formula  space group  case  theory  remark  mean atomic volume [Å^3/atom]  measured
Sn2SSe  R-3m  -  optB88-vdW  -  27  -
TiMoRu6  No. 187  +0.8% biaxial strain in the (11-20) plane  PBEsol  -  14  -
HfSn3S8  C2/m  +1.5% biaxial strain in the (100) plane  PBE+D3(BJ)  -  23  -
AgCo2Ni  No. 25  -  PET-OMat-S (machine-learned potential)  -  13  -
Pb2OS  No. 166  -  LDA  -  20  -
Pd3Ni3GeSi2  No. 174  +0.8% biaxial strain in the (0001) plane  PET-OMat-S (machine-learned potential)  -  13  -
Sr3Hf3Al2C2  No. 115  -  PBE  -  23  -
NbMoAl6  No. 65  -  PBEsol  -  15  -
wurtzite zinc telluride  No. 186  -  bond-order (force field)  -  27  volume = 27.59 Å³/atom (diffraction)
Ta2MoGa  No. 225  -  PBE  -  17  -
AlB3As4  Imm2  -  PBE+D3(BJ)  -  19  -
FeCuBC  No. 38  -  LDA  not the ground state; doubtful  8  -
magnesium metastannate (MgSnO3)  No. 155  +2.4% uniaxial strain along [11-20]  LDA  -  11  -
HfGeO4  P-4m2  -  MACE-MPA-0 (machine-learned potential)  -  11  HfGeO4 (I41/a): volume = 10.34 Å³/atom (diffraction)
iron(II) chloride (FeCl2)  No. 12  -1.5% biaxial strain in the (001) plane  rev-vdW-DF2  not the ground state  20  unstrained FeCl2 (R-3m): volume = 21.91 Å³/atom (diffraction)
greenockite (cadmium(II) sulfide)  -  -  MACE-MPA-0 (machine-learned potential)  -  26  volume = 25.12 Å³/atom (diffraction)
fcc titanium  -  -  PBEsol  -  17  Ti (P63/mmc): volume = 17.64 Å³/atom (diffraction)
4H-germanium  -  -  Tersoff (force field)  -  23  Ge (Fd-3m): volume = 22.63 Å³/atom (298 K, diffraction)
TaMo2Cu2Al6  No. 8  -1.6% biaxial strain in the (001) plane  PET-OMat-S (machine-learned potential)  -  15  -
Re3P2S3  No. 189  -  PET-OMAD-S (machine-learned potential)  -  15  -
CaCdF4  No. 166  +2.25% biaxial strain in the (10-10) plane  PET-OMat-S (machine-learned potential)  -  14  -
GaAl3As4  Cm  -  LDA  -  22  -
CoAg2Al  No. 156  at 10 GPa  PBEsol  -  14  -
Cu6NBr3  No. 225  -  PET-OMat-S (machine-learned potential)  -  17  -